Calculated properties

Within GGA-PBE, ordered InSe₀.₂₅S₀.₇₅ in No. 6 (remark: doubtful: it relaxed to a cell whose proportions differ from the given one's by over 8%) is found to have an effective mass of electrons of 0.38 m0.

Within GGA-PBEsol, ZnHfSi₂O₇ in No. 5 is found to have a cell volume per atom of 11.5 Å³ per atom.

Sr₃Zr₃In₂C₂ in No. 115 was studied in GGA-PBEsol, where its heat of formation equals -0.07 eV per atom.

K₄ZnP₂ in No. 166 was studied in GGA-PBEsol, where its frequency of the lowest Γ-point optical mode (negative values denote imaginary frequencies) equals 52.43 cm^-1.

Within GGA-PBE, FeB-type YNi in No. 62 (remark: doubtful: it includes the strain energy of another functional's geometry) is found to have a heat of formation of -0.44 eV per atom.

Within revPBE, ZrVN₂ in No. 123 (at 2.5 GPa) is found to have a net magnetic moment μ of 0.28 μB per atom.

Within DFT-LDA, a sheet of Sn2SiGeSe8 is found to have a valence band maximum below the vacuum level of 5.81 eV.

BiSbTe₃ in No. 71 was studied in r²SCAN, where its cell volume per atom equals 32.9 Å³ per atom.

Within GGA-PBEsol, CoPtCu₄ in No. 166 is found to have a ρ of 9.792 g/cm^3, a mean nearest-neighbour (NN) spacing of 2.354 Å, a unit-cell parameter a of 3.840 Å, a lattice constant c of 20.25 Å and a mean bond length between the Pt site and its 8 nearest neighbours of 2.479 Å.

CoPdSbAs in No. 25 (+2.4% biaxial strain in the (001) plane) was studied in GGA-PBEsol, where its theoretical Eg equals 0.00 eV.

fluorite-type CoSi2 in Fm-3m (-3% uniaxial strain along [110]) was studied in MACE-MPA-0 (machine-learned potential), where its ΔE vs. the undeformed cell equals 6.810 meV atom⁻¹ and its stress along the uniaxial loading direction (positive for tension) equals -5.268 GPa.

Ba₂TiSnO₆ in No. 25 (+1% biaxial strain in the (001) plane) was studied in rigid-ion Morse (force field) (remark: doubtful), where its cell volume per atom equals 13.6 Å³ per atom.

W₆Ag in No. 69 (+1.6% biaxial strain in the (100) plane, other dimensions held) was studied in EAM (force field), where its ΔE vs. the undeformed cell equals 14.53 meV atom⁻¹ and its average in-plane stress (tensile positive) equals 8.626 GPa.

Ba₂SmPaO₆ in No. 225 was studied in GGA-PBEsol, where its D(E) averaged from about 0.2 eV below to about 0.2 eV above EF equals 0.928 states/eV per atom, its near-EF spin polarization equals 100 % and its maximum site-projected spin moment equals 4.895 μ_B.

Within GGA-PBEsol, Ta2CGe in R-3m (remark: doubtful) is found to have a lattice constant c of 19.85 Å.

Within GGA-PBE, Pb₂LaNbO₆ in No. 12 is found to have a cell volume per atom of 15.9 Å³ per atom.

In experiments on unstrained CoPd (phase not stated), the saturation moment per atom is 1.16 μB. Within r²SCAN, CoPd in No. 187 (+1.5% uniaxial strain along [0001]) is found to have a net magnetic moment μ of 1.16 μB per atom.

Within EAM (force field), Fe₂CoNi in No. 10 (-1.6% biaxial strain in the (100) plane) is found to have a ΔE vs. the undeformed cell of 6.423 meV atom⁻¹ and an average in-plane stress (tensile positive) of -5.790 GPa.

Sb4SeTe5 in P1 was studied in PBE+D3(BJ) (remark: doubtful: it relaxed to a cell whose proportions differ from the given one's by over 8%), where its frequency of the lowest Γ-point optical mode (negative values denote imaginary frequencies) equals 36.95 cm^-1.

In experiments on SbF3 (Ama2), the optical gap is 4.3 eV (UV-vis-NIR absorption edge). SbF3 in Pnma was studied in r2SCAN+D3(BJ), where its theoretical Eg equals 5.36 eV.

TaNbCN in No. 25 was studied in SevenNet-0 (machine-learned potential), where its cell volume per atom equals 11.4 Å³ per atom.

Within r²SCAN, NaV2O4 in Pmmn is found to have a maximum site-projected spin moment of 1.660 μ_B.

ordered Sc₀.₈Al₀.₂N in No. 71 (+2.4% biaxial strain in the (010) plane) was studied in GGA-PBEsol, where its unit-cell parameter a equals 3.174 Å, its b-axis lattice constant equals 4.373 Å, its lattice constant c equals 15.85 Å, its ρ equals 4.179 g/cm^3, its mean nearest-neighbour (NN) spacing equals 2.182 Å and its shortest N–X distance (X in the first shell) equals 2.170 Å.

Nb₂W₂SSe₇ in No. 156 was studied in PBE+D3(BJ), where its unit-cell parameter a equals 3.329 Å, its lattice constant c equals 25.21 Å, its ρ equals 7.811 g/cm^3 and its mean nearest-neighbour (NN) spacing equals 2.543 Å.